DFT results

Crystal	Symmetry	System	experimental value	Theory	Remark	Result
Be₂Zn₃S₃Te₂	R3m, no. 160	-	-	PBEsol	-	V/N 20.5 Å³/atom
CaAuIn₃	I4mm, no. 107	-	-	SOGGA	-	calculated band gap E_g 0.00 eV
perovskite RbUO₃	-	-	-	PBEsol	-	lowest zone-centre optic mode frequency (negative when imaginary) 107.3 cm-1
Au₃Ag₆In₂	C2/m, no. 12	-	-	r2SCAN	-	V/N 18.1 Å³/atom
LuB₁₂	Fm3̄m, no. 225	-	band gap = 0 eV (a metal, no gap)	HISS	-	calculated band gap E_g 0.00 eV
BaSr₂Sc₂O₆	I4/mmm, no. 139	-	-	SCAN+rVV10	doubtful: it includes the strain energy of another functional's geometry	ΔE_f -3.44 eV atom⁻¹
Ca2TiSnPN3	Pm	-	-	HSE06	-	calculated smallest direct gap 0.928 eV
Ba₂HfSe₄	I4/mmm, no. 139	-	-	r2SCAN	doubtful	directionally averaged hole effective mass (harmonic mean) 0.761 m_e
PbHg2Zn2Se5	R3m	-	-	M06	-	calculated band gap E_g 1.28 eV
Zr₆RuGa₂	P6̄2m, no. 189	-	-	HSEsol	-	calculated band gap E_g 0.00 eV
Rb2TeO2F4	I4/m	-	-	HSE06	doubtful: two programs disagree under PBEsol	k at 193 nm 0.092
Pb₃MoO₆	C2/m, no. 12	-1% biaxial strain in the (001) plane	-	HSE06	-	distance from O to its farthest first-shell neighbor 1.953 Å; out-of-plane strain ε_⊥ for the (001) orientation 1.204 %
CoPd₅	R32, no. 155	at 3 GPa	-	BLYP	-	near-Fermi-level density of states (DOS, window half-width ≈ 0.2 eV) 1.299 states/eV per atom; spin polarisation in the vicinity of the Fermi level -67.66 %; maximum site-projected spin moment 2.143 μB
TiIr₄In₃	I4/mmm, no. 139	-	-	r2SCAN	-	ΔE_f -0.43 eV atom⁻¹
CoNi3Au2Sn8	Pm	on the lattice of CoPd3Au2Sn8	-	HSE06	-	calculated band gap E_g 0.00 eV
NbGeC2	P3m1	-	-	LDA	-	V/N 12.7 Å³/atom
Cs2PdF3Br	Amm2	-2.25% biaxial strain in the (001) plane	-	HSE06	-	cell parameter a 4.075 Å; unit-cell edge length b 10.46 Å; cell parameter along the c axis 8.810 Å; density ρ 4.501 g/cc; average nearest-neighbor distance 2.343 Å; shortest Pd nearest-neighbour distance 1.968 Å
PuSe	Pm-3m	-	-	LDA	-	ΔE_f -1.33 eV atom⁻¹
Ag₅PdAl₉	R3, no. 146	+3.6% biaxial strain in the (10-10) plane	-	LDA	-	near-Fermi-level density of states (DOS, window half-width ≈ 0.4 eV) 0.327 states/eV per atom
Zr2Co2GeSb	I-42d	-	-	SOGGA11	-	calculated band gap E_g 0.00 eV
MnB₄	Immm, no. 71	spins parallel	-	HSE06	-	near-Fermi-level density of states (DOS, window half-width ≈ 0.4 eV) 0.059 states/eV per atom; spin polarisation in the vicinity of the Fermi level -16.96 %; maximum site-projected spin moment 0.768 μB
Cu₂GaBSe₄	Ama2, no. 40	-	-	PET-MAD-S 1.6 (machine-learned potential)	without LO-TO splitting	highest Γ-point phonon frequency 629 cm-1
MnP-type PdSi	Pnma	+2.25% uniaxial strain along [010]	-	r2SCAN	-	distance from Pd to its farthest first-shell neighbor 2.914 Å; ⟨ε_⊥⟩ -0.783 %
Ba₄SbTe₂I	F222, no. 22	-	-	HSE06	-	density ρ 4.944 g/cc; average nearest-neighbor distance 3.454 Å
Ca₂Au₃Ga	R3̄m, no. 166	-	-	BEEF-vdW	-	near-Fermi-level density of states (DOS, window half-width ≈ 0.2 eV) 0.500 states/eV per atom
CoGa₂S₄	I4̄, no. 82	spins up-up-down	-	LDA+U	-	net magnetization 0.14 μB/atom
FeNi₄PdSb	P4/mmm, no. 123	on the lattice of FePt4PdSb	-	r2SCAN	doubtful	average nearest-neighbor distance 2.676 Å; mean distance between the nickel site and the 10 closest atoms 2.736 Å
Pt8Li	I4/mmm	on the lattice of Pt8Cu	-	r2SCAN	-	near-Fermi-level density of states (DOS, window half-width ≈ 0.2 eV) 0.905 states/eV per atom; isotropic shear modulus μ (Hill approximation) 90.83 GPa; Hill Young's modulus E_H 241.3 GPa; C11 368.1 GPa; C12 145.0 GPa; C13 190.2 GPa
WTiS₄	Cm, no. 8	-	-	rev-vdW-DF2	-	V/N 18.2 Å³/atom
Al₃Sb₂Se	Immm, no. 71	-	-	PET-OMAD-S (machine-learned potential)	-	V/N 21.7 Å³/atom
Li2ThBi2	P-3m1	at 3 GPa	-	PBEsol	-	directionally averaged hole effective mass (harmonic mean) 0.257 m_e
Ti2ZrCo3	P4/mmm	on the lattice of Hf2ZrCo3	-	vdW-DF-cx	doubtful	net magnetization 0.32 μB/atom